With GGA-PBEsol, we obtain for Ga2Al2PAs3 (space group No. 42) (-0.75% (001) biaxial strain) (remark: doubtful) a static dielectric constant of 12.9.
With optB86b-vdW, we obtain for LiNaGa2S4 (space group No. 82) a volume of 21.6 Å³/atom.
Calculations on RbLiCd3O4 (space group No. 8) (+1% strain applied along the [010] axis) with HSE yield a volume of 15.6 Å³/atom.
Calculations on Cr3Si-type V3Pt (-0.75% strain applied along the [110] axis) with HSE (remark: without LO-TO splitting) yield a highest zone-center phonon frequency of 282 cm-1.
With DSH, we obtain for Rb3Al2GaBi3H3 (space group No. 146) ([1-100] axis strained by +3%, remaining dimensions unchanged) a calculated smallest direct gap of 0.822 eV.
Calculations on sodium metastannate (space group No. 15) with GGA-PBEsol yield a volume of 14.7 Å³/atom.
With r²SCAN, we obtain for MgZrAuZn (space group No. 216) a volume of 18.1 Å³/atom.
Calculations on KYS2 (space group R3m) with GGA-PBEsol yield a calculated smallest direct gap of 2.941 eV.
Calculations on Na2TiTeO6 (space group No. 146) with r²SCAN yield a static dielectric constant of 10.4.
Calculations on VZn3 (space group No. 194) with TM yield a net magnetic moment of 0.25 μB/atom.
Calculations on BeCu2SiTe4 (space group I-4) with r2SCAN50+SOC yield a calculated smallest direct gap of 3.992 eV.
Calculations on Ba2PbF6 (space group No. 71) with SevenNet-l3i5+D3(BJ) (machine-learned potential) yield a formation energy of -3.47 eV/atom.
With GGA-PBEsol, we obtain for BaSrPt2Ge6 (space group No. 38) (-0.5% strain applied along the [001] axis) a density of states within about 0.2 eV of the Fermi level of 0.321 states/eV per atom, an energy relative to the unstrained cell of 0.157 meV/atom and a uniaxial stress, positive in tension of -0.529 GPa.
With optB88-vdW, we obtain for zirconium(IV) sulfide (space group No. 166) (cell parameters taken from ZrSe2) (remark: without LO-TO splitting) a highest zone-center phonon frequency of 292 cm-1. In the lab, unstrained ZrS2 (1T trigonal, P-3m1) shows a highest zone-centre phonon of 334 cm⁻¹ (300 K, micro-Raman spectroscopy).
With HSE, we obtain for Ag2ZnF4 (space group I-4) an elastic constant C13 of 20.76 GPa, an elastic constant C33 of 31.14 GPa, an elastic constant C44 of 3.69 GPa and a Poisson's ratio (Hill average) of 0.445.
With LDA, we obtain for BaCd2 (space group No. 227) a density of states within about 0.2 eV of the Fermi level of 0.991 states/eV per atom.
Calculations on ZrSnS2Se2 (space group No. 6) with rVV10 yield a shear modulus (Hill average) of 14.07 GPa, a Young's modulus (Hill average) of 36.32 GPa and a Poisson's ratio (Hill average) of 0.290.
Calculations on BaLaScHfO6 (space group No. 146) with GGA-PBEsol yield an elastic constant C33 of 166.8 GPa, an elastic constant C44 of 43.49 GPa, a highest zone-centre vibration of the computed cell of 625.6 cm⁻¹, a Poisson's ratio (Hill average) of 0.332, a longitudinal speed of sound in a polycrystal of 5.307 km/s and a transverse speed of sound in a polycrystal of 2.662 km/s.
With r2SCAN+SOC, we obtain for chalcopyrite AgTlSe2 (space group I-42d) (remark: doubtful: it includes the strain energy of another functional's geometry) a formation energy of -0.25 eV/atom.
With BEEF-vdW, we obtain for ordered Hf0.75Zr0.25O2 (space group No. 1) a volume of 11.8 Å³/atom.
With r²SCAN, we obtain for Hf2RuCu (space group No. 225) (-1.6% strain applied along the [110] axis) a density of states within about 0.2 eV of the Fermi level of 0.667 states/eV per atom, a mean Fermi velocity of 3.835 10⁵ m/s, an energy relative to the unstrained cell of 1.885 meV/atom and a uniaxial stress, positive in tension of -2.293 GPa.
Calculations on scheelite-type ScVO4 (space group I41/a) (+1.5% biaxial strain in the (001) plane) with HSE yield a calculated smallest direct gap of 4.081 eV, an energy relative to the unstrained cell of 4.808 meV/atom and a mean in-plane stress, positive in tension of 4.760 GPa. Experiment gives unstrained ScVO4 (I41/amd) an optical gap of 3.49 eV (77 K, lowest band of the luminescence excitation spectrum).
Calculations on Sc3Au2Rh (space group No. 123) with SevenNet-0 (machine-learned potential) yield a shear modulus (Hill average) of 14.57 GPa, a Young's modulus (Hill average) of 41.91 GPa, an elastic constant C11 of 121.0 GPa, an elastic constant C12 of 104.4 GPa, an elastic constant C13 of 111.1 GPa and an elastic constant C33 of 133.2 GPa.
With r²SCAN, we obtain for NiGe2 (space group Pnnm) an electron-phonon coupling constant λ of 0.405 and an electrons' mean free path at 300 K of 7.948 nm.
Calculations on Ca2ZnO3 (space group No. 36) with rev-vdW-DF2 (remark: doubtful: it includes the strain energy of another functional's geometry) yield a formation energy of -2.59 eV/atom.
With N12, we obtain for Pb4CdSnS6 (space group No. 164) a volume of 24.6 Å³/atom.
Calculations on YCuSi (space group No. 129) with LDA yield a volume of 17.3 Å³/atom. In the lab, YCuSi (P63/mmc) shows a volume of 18.49 Å³/atom (diffraction).
Calculations on pyrochlore lutetium pyrogermanate with HISS+SOC yield a calculated band gap of 6.41 eV.
Calculations on In2AlGaTe4 (space group No. 1) with GGA-PBEsol (remark: without LO-TO splitting) yield a highest zone-center phonon frequency of 308 cm-1.
With MACE-MPA-0 (machine-learned potential), we obtain for Pt4Rh6LiAu (space group No. 139) a lowest optical phonon at the zone centre (negative if imaginary) of 61.47 cm⁻¹.
Calculations on TiNb2Mo3 (space group No. 65) with mBEEF yield a volume of 16.1 Å³/atom.
With LDA, we obtain for AuAg4Sn (space group No. 12) a density of states within about 0.2 eV of the Fermi level of 0.281 states/eV per atom.